Calculated properties

crystal	space group	system	functional	remark	result	experiment
ordered Sc<sub>0.4</sub>In<sub>0.4</sub>Al<sub>0.2</sub>N (100) surface	C2/m	4.6 Å thick	PET-OMat-S (machine-learned potential)	-	surface energy 2.14 J/m2	-
delafossite AuAlO<sub>2</sub>	R-3m	-	MACE-MPA-0 (machine-learned potential)	-	formation energy -2.00 eV/atom	-
InBP<sub>2</sub> (11-20) surface	R3m	7.4 Å thick	revPBE+D3(BJ)	-	calculated smallest direct gap 0.825 eV	-
CuGaS<sub>2</sub> (100) surface	Pmn2<sub>1</sub>	7.5 Å thick	PBE	-	electron affinity 4.13 eV	-
D03 Fe3Co	Fm-3m	-	PBEsol	-	magnetic moment 2.27 μB/atom	Fe3Co (phase not stated): saturation moment per atom 2.5 μB (approximate peak value of Fe-Co alloys near this composition)
SnO<sub>2</sub> (0001) surface	P3<sub>2</sub>21	10.6 Å thick	PBE	-	ionization potential 7.47 eV	SnO2 (rutile, P42/mnm): ionisation energy 8.5 eV
W<sub>5</sub>Mo<sub>2</sub>	I4/mmm	-	SevenNet-l3i5 (machine-learned potential)	-	bulk modulus 304 GPa	-
L12 ScAl<sub>3</sub> (111) surface	Pm-3m	7.1 Å thick	PBEsol	-	density of states within about 0.2 eV of the Fermi level 0.569 states/eV per atom	-
Sb<sub>2</sub>S<sub>3</sub>	Pnma	sheet, 2L	PBE+D3(BJ)	-	cleavage energy 0.57 J/m2	-
P<sub>2</sub>SeS<sub>2</sub>	Cm	-	PBE+D3(BJ)	-	formation energy -0.09 eV/atom	-
ordered Ge<sub>0.5</sub>Si<sub>0.5</sub>O<sub>2</sub>	P2<sub>1</sub>/c	neutral vacant O site (next to 2 Ge and 1 Si), simulation box of 36 atoms	PBE0@PBE	-	calculated widest gap near the Fermi level 4.715 eV; calculated gap between filled and empty levels 4.715 eV	-
Na3VO4	I-42m	neutral H interstitial, under +2.4% of biaxial strain in the (001) plane, 32-atom cell	r²SCAN	-	net spin moment of the cell 1 μB; largest spin moment on one atom 0.592 μB	-
Al2PSb	P3m1	(11-20) surface, 6.1 Å film	WC	doubtful: it includes the strain energy of another functional's geometry	surface energy 0.65 J/m2	-
PtCu<sub>6</sub>	C2/m	-	PBE	without LO-TO splitting	highest zone-center phonon 245 cm-1	-
ordered Ga<sub>0.5</sub>Al<sub>0.5</sub>P<sub>0.5</sub>Sb<sub>0.5</sub> (11-20) surface	P3m1	8.3 Å thick	PBE	-	electron affinity 3.88 eV	-
zinc-blende BP	F-43m	Zn substituting for B, 1 in 27	r²SCAN	-	lattice constant a 4.565 Å; mean distance from the doped site to its 4 nearest neighbours 2.173 Å; change in volume per atom 2.168 %	-
ZrTiS4	P21/m	(010) surface, 7.3 Å film	HSE06	-	electron affinity 4.69 eV	-
HfPtSe<sub>2</sub>Te<sub>2</sub>	P3m1	-	rVV10	-	density of states within about 0.4 eV of the Fermi level 0.225 states/eV per atom	-
VWCN	R3m	-	PW91	-	density of states within about 0.4 eV of the Fermi level 0.501 states/eV per atom	-
Ta<sub>12</sub>S<sub>12</sub>AsSe<sub>11</sub>	P31m	-	PBE+D3(BJ)	-	lattice constant a 5.826 Å; lattice constant c 23.93 Å	-
MnP-type CrAs (100) surface	-	5.6 Å thick	LDA	doubtful: the cells may differ in a second way, such as a distortion that only some of them made, so their differences needn't come from the stated change	magnetic moment 1.31 μB/atom	-
4H-Ag (0001) surface	P6<sub>3</sub>/mmc	11.9 Å thick	PW91	-	density of states within about 0.2 eV of the Fermi level 0.287 states/eV per atom	-
tetragonal CrB	I41/amd	(110) surface, 5.1 Å film	LDA	-	work function 5.25 eV	CrB (Cmcm): work function 3 eV (thermionic emission)
In<sub>3</sub>NAsSb	P3m1	neutral N self-interstitial, 24-atom supercell, elemental reference states	MACE-MPA-0 (machine-learned potential)	-	formation energy 0.00 eV	-
Pb<sub>5</sub>SnS<sub>3</sub>Se<sub>3</sub>	P1	P incorporated on the S sublattice (next to 5 Pb and 1 Sn), substituted fraction x = 1/6	PBEsol	-	calculated gap between filled and empty levels 0.000 eV	-
MgInAlO<sub>4</sub>	R3m	neutral Mg antisite on the Al site, 28-atom supercell, elemental reference states	r²SCAN	doubtful: it includes the strain energy of another functional's geometry	formation energy 3.34 eV	-
W2MoReS8	Pm	-	PBE+D3(BJ)	-	mean spacing of the layers 6.034 Å	-
ordered Sn<sub>0.25</sub>Ge<sub>0.25</sub>Si<sub>0.5</sub>O<sub>2</sub>	P1	-	PBEsol	doubtful	hole mass (harmonic mean over directions) 3.289 m_e	-
ordered Ge<sub>0.25</sub>Si<sub>0.75</sub>O<sub>2</sub>	Immm	Bi incorporated on the Ge sublattice, substituted fraction x = 1/4	PBEsol	-	lattice constant a 5.555 Å; lattice constant b 6.024 Å; lattice constant c 6.149 Å; mean distance from the doped site to its 6 nearest neighbours 2.098 Å; change in volume per atom 4.100 %	-
CoCuAl<sub>3</sub>	P3m1	-	SevenNet-l3i5 (machine-learned potential)	-	shear modulus (Hill average) 54.70 GPa; Young's modulus (Hill average) 144.1 GPa; elastic constant C11 205.2 GPa; elastic constant C12 97.95 GPa; elastic constant C13 83.01 GPa; elastic constant C33 246.7 GPa	-
Ta<sub>3</sub>AlC<sub>2</sub> MAX phase	-	Fe incorporated on the Al sublattice, with 25% iron	PBE	-	lattice constant a 3.108 Å; lattice constant c 19.01 Å; mean distance from the doped site to its 12 nearest neighbours 2.883 Å; change in volume per atom -1.074 %	-
Li<sub>3</sub>AgH<sub>4</sub>F<sub>8</sub>	R-3m	-	SevenNet-l3i5 (machine-learned potential)	-	volume 10.4 Å³/atom	-